* K2MgSnS4 in I-42m: DFT-PBEsol average ε<sub>∞</sub> 4.692, zero-frequency electronic refractive index (directional average) 2.166, birefringence n<sub>∥</sub> − n<sub>⊥</sub> relative to the optic axis 0.159
* BaSrZr2O6 in Imm2: DFT-PBEsol average ε<sub>∞</sub> 4.812, zero-frequency electronic refractive index (directional average) 2.194
* Ge3PO4F3 in P1: DFT-PBEsol average ε<sub>∞</sub> 3.082, zero-frequency electronic refractive index (directional average) 1.756
* Y4SeS7 in P1: r²SCAN+D3(BJ)-ATM average ε<sub>∞</sub> 6.405, zero-frequency electronic refractive index (directional average) 2.531
* monoclinic Li<sub>2</sub>CdSiTe<sub>2</sub>Se<sub>2</sub> in #5: DFT-PBEsol average ε<sub>∞</sub> 6.862, zero-frequency electronic refractive index (directional average) 2.619
* orthorhombic Hf<sub>3</sub>TiO<sub>8</sub> in #71: DFT-PBEsol average ε<sub>∞</sub> 5.429, zero-frequency electronic refractive index (directional average) 2.330
* vacancy-ordered double perovskite Rb<sub>2</sub>SnCl<sub>6</sub>: DFT-r2SCAN average ε<sub>∞</sub> 2.737, zero-frequency electronic refractive index (directional average) 1.655, birefringence n<sub>∥</sub> − n<sub>⊥</sub> relative to the optic axis 0.000 [measured: refractive index = 1.665 (powder, at 589 nm, grain immersion in white light)]
* monoclinic TiRuO<sub>3</sub> in #11: SOGGA (remark: doubtful) average ε<sub>∞</sub> 9.276, zero-frequency electronic refractive index (directional average) 3.046
* monoclinic Mg<sub>2</sub>SiGeO<sub>6</sub> in #8: DFT-PBEsol (remark: doubtful) average ε<sub>∞</sub> 3.685, zero-frequency electronic refractive index (directional average) 1.920
* triclinic TlHgInBr<sub>3</sub>Cl<sub>3</sub> in #1: DFT-PBEsol average ε<sub>∞</sub> 4.067, zero-frequency electronic refractive index (directional average) 2.017
* SnSiGe2Se8 in C2: DFT-PBEsol average ε<sub>∞</sub> 7.831, zero-frequency electronic refractive index (directional average) 2.798
* rhombohedral Ca<sub>3</sub>Lu<sub>4</sub>O<sub>9</sub> in #146: r²SCAN+D3(BJ) average ε<sub>∞</sub> 3.721, zero-frequency electronic refractive index (directional average) 1.929
* cubic Ba<sub>3</sub>RaF<sub>8</sub> in #221: DFT-PBEsol average ε<sub>∞</sub> 2.426, zero-frequency electronic refractive index (directional average) 1.558, birefringence n<sub>∥</sub> − n<sub>⊥</sub> relative to the optic axis 0.000
* monoclinic SrCaSCl<sub>2</sub> in #10: r²SCAN+D4 average ε<sub>∞</sub> 3.152, zero-frequency electronic refractive index (directional average) 1.775
* rhombohedral K<sub>4</sub>ZnAsP in #160: DFT-PBEsol (remark: doubtful) average ε<sub>∞</sub> 4.922, zero-frequency electronic refractive index (directional average) 2.219
* monoclinic GaAlPAs in #8: DFT-PBEsol (remark: doubtful) average ε<sub>∞</sub> 10.40, zero-frequency electronic refractive index (directional average) 3.224
* CaMgTe2O8 in P-3m1: DFT-PBEsol average ε<sub>∞</sub> 3.330, zero-frequency electronic refractive index (directional average) 1.825
* tetragonal ScGeTaO<sub>6</sub> in #102: GAM average ε<sub>∞</sub> 4.896, zero-frequency electronic refractive index (directional average) 2.213, birefringence n<sub>∥</sub> − n<sub>⊥</sub> relative to the optic axis 0.122
* trigonal Al<sub>2</sub>SiGeO<sub>6</sub> in #157: DFT-PBEsol average ε<sub>∞</sub> 3.316, zero-frequency electronic refractive index (directional average) 1.821, birefringence n<sub>∥</sub> − n<sub>⊥</sub> relative to the optic axis 0.056
* tetragonal Na<sub>5</sub>AsO<sub>4</sub>Te in #129: DFT-PBEsol average ε<sub>∞</sub> 3.129, zero-frequency electronic refractive index (directional average) 1.769, birefringence n<sub>∥</sub> − n<sub>⊥</sub> relative to the optic axis 0.003
* Sc2AlInN4 in Pm: GAM average ε<sub>∞</sub> 6.117, zero-frequency electronic refractive index (directional average) 2.473
* tetragonal Ag<sub>2</sub>HgBr<sub>4</sub> in #82: DFT-PBEsol (remark: doubtful) average ε<sub>∞</sub> 5.004, zero-frequency electronic refractive index (directional average) 2.237
* VCoGe in F-43m: DFT-PBEsol (remark: doubtful) average ε<sub>∞</sub> 28.33, zero-frequency electronic refractive index (directional average) 5.322
* triclinic C<sub>16</sub>N<sub>8</sub>H<sub>48</sub>BrCl<sub>3</sub> in #1: HLE16 average ε<sub>∞</sub> 2.256, zero-frequency electronic refractive index (directional average) 1.502